We ran r²SCAN+rVV10 on Mo2SSeTe2 (P3m1) (-1% biaxial strain in the (0001) plane) and found that its calculated smallest direct gap is 0.345 eV.
When TaNb5C6 (P-6m2) is calculated with PET-OMAD-S (machine-learned potential), the incompressibility is 262 GPa.
We ran AM05 on CsCl-type LiAu (ε_biax = +3% in the (111) plane) and found that its V/N is 15.1 Å^3/atom.
We ran GGA-PBE on ordered K0.5Li0.5TaO3 (Pmm2) and found that its incompressibility is 150 GPa.
When ScAlO3 (I4/mcm) is calculated with SevenNet-l3i5 (machine-learned potential) (remark: without LO-TO splitting), the ω_max(Γ) is 857 cm^-1.
When LaScO3 (P2/m) is calculated with GGA-PBE, the V/N is 14.5 Å^3/atom. In experiments on LaScO3 (Pnma), the volume is 13.31 Å³/atom (diffraction).
When 14H-SiC is calculated with Vashishta (force field), the V/N is 10.3 Å^3/atom. Experimentally, it has a volume of 10.35 Å³/atom (diffraction).
When MnPS3 (C2/m) is calculated with vdW-DF, the largest local spin magnetic moment μ_spin is 4.369 μ_B. In experiments on MnPS3 (C2/m), the ordered moment is 4.43 μB (for Mn, by neutron diffraction).
When Ba8NBi4F (C2/m) (uniaxial strain ∥ [001]: +1%) is calculated with LDA, the unit-cell parameter a is 18.89 angstrom, the b-axis lattice constant is 5.273 angstrom, the unit cell dimension c is 10.62 angstrom, the volumetric mass density is 6.436 g/cm³, the ⟨d_NN⟩ is 2.989 angstrom and the min. Bi–1NN distance is 3.387 angstrom.
We ran r²SCAN on In4PO4I (C2/m) and found that its V/N is 18.9 Å^3/atom.
When CaPbHf2O6 (P4/mmm) is calculated with GGA-PBE (remark: doubtful), the hole effective mass (harmonic mean over directions) is 1.840 mₑ.
When ordered Ba0.5Sr0.5TiO3 (Pm) is calculated with GW (G0W0 from PBE), the calculated bandgap is 3.74 eV. When Ba0.5Sr0.5TiO3 (alloy, Pm-3m) is measured, the optical gap is 3.05 eV (film, spin-coated at 5500 rpm on Si(100), annealed 850 C, reflectance Tauc plot).
We ran PET-OMAD-S (machine-learned potential) on Li2HgGa2As (P3m1) and found that its formation enthalpy is -0.29 eV per atom.
We ran GGA-PBE on B1 CrN (remark: not the ground state) and found that its V/N is 9.0 Å^3/atom. In experiments on it, the volume is 8.92 Å³/atom (diffraction).
When SrTiO3 (Imma) is calculated with LDA (remark: doubtful: it includes the strain energy of another functional's geometry), the formation enthalpy is -3.53 eV per atom. Experimentally, SrTiO3 (Pm-3m) has a formation enthalpy of -1672.4 kJ/mol (298 K).
We ran r²SCAN on an isolated sheet of ordered InCl0.5Br0.5 (isotropic in-plane strain of +2%) (remark: doubtful) and found that its ionization potential (IP) is 5.34 eV.
When RuNiGeSi (P21) (uniaxial strain ∥ [010]: +1%) is calculated with GGA-PBEsol, the V/N is 12.6 Å^3/atom.
When ordered VGe0.25Sn0.75 (Cm) is calculated with GGA-PBEsol, the lowest zone-center optical phonon frequency (negative if imaginary) is -41.45 cm^-1.
We ran GGA-PBE on NaCa2LaTi4O12 (P-42m) and found that its V/N is 11.6 Å^3/atom.
When MnFeNi6 (P4/mmm) is calculated with LDA, the net magnetization is 1.14 μB per atom.
We ran GGA-PBEsol on Sc5InN6 (C2/m) and found that its unit-cell parameter a is 13.89 angstrom, its b-axis lattice constant is 3.186 angstrom, its unit cell dimension c is 6.342 angstrom, its volumetric mass density is 5.150 g/cm³, its ⟨d_NN⟩ is 2.214 angstrom and its conventional unit cell angle β is 103.2 °.
We ran GGA-PBE on BaSnO3 (P63/mmc) and found that its calculated smallest direct gap is 2.300 eV. Experimentally, BaSnO3 (cubic perovskite, Pm-3m) has a smallest direct gap of 3.1 eV (single crystal, optical transmission).
We ran GGA-PBE on MgMnTe2 (P-4m2) (uniaxial strain ∥ [001]: +1.2%) and found that its V/N is 32.7 Å^3/atom.
We ran r²SCAN on wurtzite GaAs (P63mc) and found that its incompressibility is 72 GPa. Measurements on GaAs (F-43m) find a bulk modulus of 76 GPa (polycrystal, 298 K).